Formula, Symmetry, Case, Method, Remark, Result, expt.
trigonal Zn2Cr4CAs, P-3m1, -, PBEsol, -, V/N 11.9 Å³ per atom, -
6R-tantalum disulfide, -, -1.5% biaxial strain in the (0001) plane, LDA, -, density of electronic states g(E) within roughly 0.2 eV on either side of the Fermi level 0.549 states/eV per atom, -
Pt5InGe, P4/mmm, -, PBEsol, -, lowest Γ-point phonon frequency excluding acoustic modes (imaginary reported as negative) 68.82 1/cm, -
CaNiO2, P4/mmm, at 4 GPa, HSE06, doubtful, computed energy gap 1.57 eV, -
tetragonal Zn2Pd2La, I4/mmm, -, MACE-MPA-0 (machine-learned potential), -, G_Hill 18.53 GPa; E_Hill 51.44 GPa; elastic stiffness coefficient c11 96.58 GPa; elastic stiffness coefficient c12 53.10 GPa; elastic stiffness coefficient c13 74.36 GPa; elastic stiffness coefficient c33 111.7 GPa, -
rhombohedral LuY7C3N, R3m, at 4.5 GPa, r2SCAN+SOC, -, V/N 21.0 Å³ per atom, -
tetragonal HgHF, P4/nmm, -, TPSS, -, density of electronic states g(E) within roughly 0.2 eV on either side of the Fermi level 0.167 states/eV per atom, -
YNiSb, F-43m, -, MS2, -, V/N 20.7 Å³ per atom, volume 20.96 Å³/atom (diffraction)
monoclinic GeSi13, Cm, -, r2SCAN, -, V/N 20.3 Å³ per atom, -
monoclinic Pt2VSe3Te3, Cm, -, LDA, -, magnetization M 0.17 μB per atom, -
CdHgS2, Pna21, -, r2SCAN+SOC, -, "computed direct gap Eg,dir 0.694 eV", -
monoclinic SrSb4, P2_1/c, -, PBEsol, -, elastic-constant Debye temperature TD 113.9 K, -
orthorhombic MnTe5, Cmmm, -, LDA, not the ground state, computed energy gap 0.00 eV, -
2H-tungsten diselenide, P6_3/mmc, -, GFN1-xTB (tight binding), -, average electron effective mass 0.56 m₀, -
BeCdHg4Zn2Te8, Cm, -, r2SCAN0, -, computed energy gap 1.55 eV, -
rhombohedral BiBa2Br, R-3m, on the lattice of Ba2BiI, r2SCAN, -, G_Hill 8.64 GPa; E_Hill 21.64 GPa; elastic stiffness coefficient c11 32.31 GPa; elastic stiffness coefficient c12 10.71 GPa; elastic stiffness coefficient c13 7.29 GPa, -